Calculated properties

Crystal	Space group	System	Method	Result	experimental value
Cl	Cmce, #64	under an applied pressure of 1.5 GPa	HSE06+D3	volume 26.0 Å^3/atom	Cl (Cmce) at ambient pressure: volume = 27.53 Å³/atom (22 K, diffraction)
LaGdGeN2O2	P3m1, #156	-	MACE-MPA-0 (machine-learned potential)	polycrystalline shear modulus in the Voigt-Reuss-Hill approximation 15.93 GPa; aggregate Young's modulus Y (VRH) 45.56 GPa; C11 162.3 GPa; C12 79.89 GPa; C13 67.60 GPa; C33 226.2 GPa	-
MgPt2Ga	Fm-3m, #225	-	LDA	volume 14.5 Å^3/atom	-
VNbSe2Te2	P-6m2, #187	-	rev-vdW-DF2	formation energy per atom -0.58 eV atom⁻¹	-
Zn3Al2O6	R3m	-	r²SCAN	bulk elastic modulus 185 GPa	-
COSe	R3m, #160	-	LC-ωPBE	calculated minimum direct band gap 10.79 eV	-
RbZnAuTe2	Cmme	-	r2SCANh	calculated minimum direct band gap 2.718 eV	-
In2PbC	P63/mmc, #194	-	BEEF-vdW	bulk elastic modulus 48 GPa	-
ordered WMo2Al0.5Ga0.5	P1, #1	-	SevenNet-0 (machine-learned potential)	volume 15.5 Å^3/atom	-
FeB4	Pnnm, #58	biaxially strained by +3% in the (001) plane	GGA-PBEsol	near-Fermi-level density of states (DOS, window half-width ≈ 0.2 eV) 0.414 states/eV per atom; total energy per atom referenced to zero strain 23.36 meV atom⁻¹; average in-plane stress (tensile positive) 17.33 GPa	-
BiSBr	P3m1, #156	-	TASK	calculated minimum direct band gap 2.689 eV	BiSBr (Pnma): smallest direct gap = 2.03 eV (film, photothermal deflection spectroscopy)
Zr3Fe2Cu	P4/mmm, #123	-	SevenNet-l3i5 (machine-learned potential)	lowest zone-center optical phonon frequency (negative if imaginary) 58.52 1/cm	-